We ran DFT (PBE) on orthorhombic GaAl₂Sb₂As (Imm2) (+1% biaxial strain parallel to (001)) and found that its calculated band gap is 0.44 eV.

Experimentally, unstrained MnGe (P213) has a band gap of 0 eV (a metal, no gap). When B20 MnGe (+1.5% biaxial strain parallel to (001)) is calculated with DFT (PBE), the calculated band gap is 0.00 eV.

We ran hybrid DFT (HSE06) on GeInSbS4 (R3m) (remark: doubtful: the step to a band edge, which was taken from another method's bands, may not hold here) and found that its calculated band gap is 0.25 eV.

When a sheet of GeCrTe3 (+3.2% biaxial strain in its plane) is calculated with DFT (PBE), the calculated band gap is 0.71 eV.

We ran BLYP on YIn2N3 (C2/c) and found that its calculated band gap is 0.93 eV.

We ran HSE06@PBE on W4S5Se3 (Pm) (+3% biaxial strain in the (001) plane, other dimensions held) and found that its calculated band gap is 0.97 eV.

We ran DFT-LDA on trigonal Ga₄TeSeS₂ (P3m1) (-3.6% biaxial strain parallel to (0001)) and found that its calculated band gap is 0.00 eV.

We ran HSE06@PBE on rhombohedral LuGaAl₂O₆ (R3) and found that its calculated band gap is 5.61 eV.